Simulation summary

Q: What does SevenNet-l3i5 (machine-learned potential) give for RuWGeSi3 (P4mm, #99)?
A: The Voigt–Reuss–Hill shear modulus is 71.60 GPa, the polycrystalline Young's modulus (Hill) is 195.0 GPa, the single-crystal elastic constant C11 is 262.6 GPa, the single-crystal elastic constant C12 is 210.6 GPa, the single-crystal elastic constant C13 is 169.1 GPa and the single-crystal elastic constant C33 is 561.0 GPa.

Task: estimate the HSE06@PBE result for 8H-SiC (P63mc).
Answer: theoretical VBM–CBM gap 2.69 eV
Experiment gives it a band gap of 2.86 eV (8H, indirect, exciton gap).

Task: estimate the GGA-PBE result for ordered Sn0.25Si0.75C (P3m1, #156).
Answer: Voigt–Reuss–Hill shear modulus 144.0 GPa, polycrystalline Young's modulus (Hill) 341.9 GPa, single-crystal elastic constant C11 389.4 GPa, single-crystal elastic constant C12 91.67 GPa and single-crystal elastic constant C13 55.16 GPa

Q: What does GGA-PBEsol give for SnTi2Pb3O9 (Pm, #6) (+1% (001) biaxial strain) (remark: doubtful)?
A: The electron effective mass is 3.02 mₑ.

Task: estimate the r²SCAN result for NiRuSi4 (R-3m, #166) (P = 7.5 GPa).
Answer: volume per atom 13.4 Å3/atom

Q: What does GGA-PBEsol give for InAl3P2As2 (R3m)?
A: The theoretical minimum direct energy gap is 1.648 eV.

Task: estimate the PET-MAD-S 1.6 (machine-learned potential) result for Ga4Al2N5Sb (Pm).
Answer: formation energy per atom -0.46 eV per atom

Task: estimate the MACE-MPA-0 (machine-learned potential) result for Ga2ZnLi (P2/m, #10).
Answer: incompressibility 48 GPa

Task: estimate the GGA-PBE result for an atomically thin sheet of ordered SnGePI0.5Br0.5 (both in-plane lattice constants changed by -1.5%).
Answer: hole effective mass mh* harmonically averaged over directions 0.343 mₑ

Task: estimate the GGA-PBE result for CaGe2 (P63mc) (+3% biaxial strain in the (0001) plane, other dimensions held).
Answer: electronic density of states near the Fermi level (within about 0.2 eV) 0.132 states/eV per atom, strain energy 16.37 meV atom⁻¹ and ⟨σ∥⟩ (tension positive) 3.352 GPa

Q: What does r²SCAN give for a sheet of Sc2Se2Te?
A: The E_vac − E_VBM is 5.75 eV.

Task: estimate the LDA result for CdO (P42/mnm).
Answer: volume per atom 16.4 Å3/atom
Experimentally, CdO (Fm-3m) has a volume of 12.95 Å³/atom (diffraction).